DFT results

We ran r2SCAN on CsScO2 (space group P63/mmc) and found that its volume is 16.1 Å³ per atom.

When BaNiO2 (space group Ima2) is calculated with r2SCAN+U, the density is 5.66 g/cm³.

We ran r2SCAN+D4 on MoO(OH)₂ (space group Cc, #9) and found that its density is 3.82 g/cm³ and its energy above competing phases is 182 meV/atom.

We ran r2SCAN on Ti3Ru2RhAs3 (space group Amm2) and found that its formation energy is -0.82 eV per atom.

When Ni₂FeF₆ (space group P4₂/mnm, #136) is calculated with r2SCAN+U, the formation energy is -2.38 eV per atom.

We ran r2SCAN+U on KNaCoO3 (space group Cmcm) and found that its density is 3.42 g/cm³.

When Li2PrZn4 (space group I4/mmm) is calculated with r2SCAN, the density is 5.62 g/cm³, the energy above competing phases is -1 meV/atom and the states at Fermi level is 0.45 per eV per atom.

When BaMo₂O₄ (space group C2/m, #12) is calculated with r2SCAN+U, the density is 5.99 g/cm³.

When NaAg3Te2 (space group P21) is calculated with PBE, the formation energy is -0.27 eV per atom.

When Sc2Pt2In (space group P4/mbm) is calculated with the RPA on formation and cohesion (on PBEsol's orbitals) (remark: from fcc In), the formation energy by the RPA is -1.08 eV per atom.

When WSb₂O₆ (space group P2₁/c, #14) is calculated with r2SCAN+D4, the volume is 13.8 Å³ per atom. Experiment gives WSb2O6 (P-1) a volume of 14.04 Å³/atom (295 K, diffraction).

We ran r2SCAN on Li₂MnReO₆ (space group R3, #146) and found that its largest atomic moment is 3.66 μB, its magnetisation is 0.12 T and its lead of parallel spins over the best other order is -15 meV per magnetic atom.

When NaAlS₂ (space group Pna2₁, #33) is calculated with DD-RSH-CAM, the calculated band gap is 5.90 eV.

We ran r2SCAN on Ni(CN)₂ (space group C2/m, #12) and found that its volume is 15.2 Å³ per atom.

We ran r2SCAN on LiBaVO₄ (space group P6₃, #173) and found that its volume is 15.4 Å³ per atom.

We ran r2SCAN on TaBe₂C₂ (space group P3̄m1, #164) and found that its calculated band gap is 0.00 eV.

When KMnScSe₃ (space group Cmcm, #63) is calculated with r2SCAN+rVV10, the density is 4.13 g/cm³, the energy above competing phases is 16 meV/atom and the cohesive energy is 4.34 eV/atom.

We ran diffusion Monte Carlo on cohesion (with LDA's fixed nodes, against r2SCAN+rVV10) on paratellurite (tellurium(IV) oxide) and found that its correction by diffusion Monte Carlo to the cohesive energy is -0.35 eV per atom.

We ran PBE on terbium oxide selenide (space group P3̄m1, #164) (remark: 4f moments left out) and found that its net magnetic moment is 0.00 μB per atom.

We ran PBEsol+DMFT at 600 K with a fixed double counting, paramagnetic on Fe₂ZrAl (space group Fm3̄m, #225) (double counting: fixed, kelvin: 600) and found that its paramagnet's gap by DMFT is 0.0 eV, its mass enhancement by DMFT is 1.6, its electronic heat capacity coefficient γ by DMFT, per formula unit is 27.9 mJ/(mol K²), its paramagnet's largest lasting local moment along one axis by DMFT is 0.5 μB and its largest instantaneous local moment along one axis by DMFT is 1.77 μB.

We ran PBE on TaIr₃ (space group Pm3̄n, #223) and found that its calculated band gap is 0.00 eV.

When barium monoferrite (space group Cmc2₁, #36) is calculated with r2SCAN, the volume is 15.4 Å³ per atom. As measured, it has a volume of 15.40 Å³/atom (diffraction).

We ran r2SCAN on Ba2Mg14Al3 (space group R-3m) and found that its formation energy is -0.10 eV per atom.

When Mn₆P₂Se₃ (space group R3̄m, #166) is calculated with r2SCAN+rVV10, the largest atomic moment is 4.34 μB, the magnetisation is 0.00 T and the lead of parallel spins over the best other order is -233 meV per magnetic atom.